First-principles data

When Mo2FeRbO8 (P-3m1, #164) is calculated with r2SCAN+U, the calculated smallest direct gap is 2.94 eV.

When Li2BeF4 (Pnma) is calculated with r2SCAN0, the V/N is 8.8 Å³/atom. Experiment gives Li2BeF4 (R-3) a volume of 10.82 Å³/atom (diffraction).

When SnGeF8 (Cmmm, #65) is calculated with r2SCAN+rVV10, the net magnetization is 0.00 μB/atom.

When PtIr4B2 (P-3m1, #164) is calculated with r²SCAN, the net magnetization is 0.00 μB/atom.

We ran r2SCAN+rVV10 on HgTl2SiS4 (I-42m, #121) and found that its density is 6.56 g/cm3, its E_hull (compound itself excluded from the hull) is 23 meV per atom and its E_coh per atom is 3.38 eV/atom.

When GdRb3O3 (Cmce, #64) is calculated with r²SCAN, the maximum local magnetic moment is 6.79 μ_B, the spontaneous magnetization is 0.00 T and the energy gain of the FM state over the most stable alternative spin configuration is -1 meV per magnetic atom.

When Mo2O5 (C2/c) is calculated with r2SCAN+U, the formation energy is -1.93 eV/atom.

We ran GW (G0W0@r2SCAN) on Ti3Pt4Sb4 (I-42m) (start: r²SCAN) and found that its calculated bandgap is 1.11 eV.

We ran r²SCAN on NiSrGe (P6_3/mmc, #194) and found that its net magnetization is 0.00 μB/atom.

When CuZn2InSe4 (I-42m) is calculated with HSE, the calculated bandgap is 1.48 eV.

We ran HSE on Cs4Au6S5 (P31m) and found that its calculated bandgap is 3.12 eV.

We ran r²SCAN on In4PtIr2Sr (P4/mmm, #123) and found that its net magnetization is 0.00 μB/atom.

When Al3NiCo3Mn (R-3m, #166) is calculated with GGA-PBE, the V/N is 11.8 Å³/atom.

We ran r²SCAN on GaRhNiMg (F-43m, #216) and found that its density is 8.00 g/cm3, its E_coh per atom is 4.17 eV/atom and its total density of states (TDOS) at E_F is 0.47 per eV per atom.

We ran the Bethe-Salpeter equation (on r2SCAN's bands) on TiHfMg2O6 (R3, #146) and found that its Bethe-Salpeter binding energy E_b of the first singlet exciton is 1.395 eV, its energy separation from S_1 to the first bright excitonic state is 64 meV, its total oscillator strength per unit volume of the lowest-energy bright exciton is 0.29 per nm³, its polarization-maximized oscillator strength of the lowest bright excitonic transition is 0.4 per nm³ and its singlet–triplet energy gap ΔE_ST is 249.7 meV.

When Ni4ScSi4 (P4/mmm, #123) is calculated with r²SCAN, the net magnetization is 0.00 μB/atom.

We ran r2SCAN+rVV10 on KTcO2F (P4/mmm) and found that its density is 4.91 g/cm3, its E_hull (compound itself excluded from the hull) is 165 meV per atom, its E_coh per atom is 4.88 eV/atom and its total density of states (TDOS) at E_F is 0.21 per eV per atom.

We ran r²SCAN on V2BO4 (Pnma) and found that its calculated bandgap is 0.00 eV.

When MnB3 (C2/m) (double counting: fixed, kelvin: 600) is calculated with PBEsol+DMFT at 600 K with a fixed double counting, the share of the density of states projected onto magnetic ions at the poorer gap edge in dynamical mean-field theory (0 if there is no gap or a wide band sets it) is 0.0 % and the average long-lived magnetic moment of the Mn atoms from DMFT is 0.1 μ_B.

When AuRbCl4 (C2/c, #15) is calculated with GGA-PBE, the formation energy is -0.99 eV/atom. Experimentally, it has a formation enthalpy of -614 kJ/mol (isoperibol solution calorimetry).

We ran r2SCAN+U+rVV10 on KFeCl4 (P1) and found that its formation energy is -1.47 eV/atom.

We ran r²SCAN on AgMg6Gd (Fm-3m, #225) and found that its calculated bandgap is 0.00 eV.

When LaCoGe (P213) is calculated with GGA-PBE, the density is 7.14 g/cm3, the E_coh per atom is 4.90 eV/atom and the total density of states (TDOS) at E_F is 0.43 per eV per atom.

When Sc2BaOF6 (Cmcm, #63) is calculated with r²SCAN, the shear modulus is 46 GPa and the modulus of elasticity is 119 GPa.